Simulation summary

Crystal	Symmetry	Case	Theory	Remark	Result	lab value
tantalum boride (Ta2B)	R3m	-	LDA	-	D(E) averaged from about 0.2 eV below to about 0.2 eV above EF 0.638 states/eV per atom	-
Y-Zn-Cd-In compound Y3Zn2CdIn6	C2/m	-	MACE-MPA-0 (machine-learned potential)	-	volume 23.7 Å³/atom	-
LuCuSi	P63mc	+2% biaxial strain in the (0001) plane	WC	-	D(E) averaged from about 0.2 eV below to about 0.2 eV above EF 0.167 states/eV per atom; strain energy per atom 9.507 meV atom⁻¹; mean in-plane stress (negative in compression) 4.436 GPa	-
PtSiS	Pca2_1	-	GLLB-SC	-	hole effective mass (harmonic mean over directions) 0.409 mₑ	-
ZrLi2RbCsSe4	P2	-	PET-OMAD-S+D3(BJ) (machine-learned potential)	-	volume 27.6 Å³/atom	-
Ta-Al-Sn compound Ta2Al3Sn	Fmmm	-	HSE	without LO-TO splitting	highest optical phonon frequency at Γ 368 cm⁻¹	-
Ca-La-Pd-Au compound CaLaPd6Au4	Immm	-	GGA-PBEsol	-	volume 18.7 Å³/atom	-
moncheite (PtTe2)	-	-	rVV10	-	volume 26.6 Å³/atom	volume 24.43 Å³/atom (diffraction)
Ge6SiC	R3m	+1% uniaxial strain parallel to [0001]	HSE	-	calculated band gap Eg 0.00 eV	-
cesium lead zinc oxide (Cs2PbZn2O4)	C2/m	-	TASK	-	effective mass of electrons 0.97 mₑ	-
iridium germanide (IrGe)	P2_13	-	PET-OMAD-S (machine-learned potential)	-	volume 14.3 Å³/atom	IrGe (Pnma): volume 15.37 Å³/atom (diffraction)
barium magnesium phosphide (Ba2MgP2)	Cmc2_1	-	GGA-PBEsol	-	minimum optical phonon frequency ω_min at the Γ point (imaginary modes negative) 60.74 cm⁻¹	-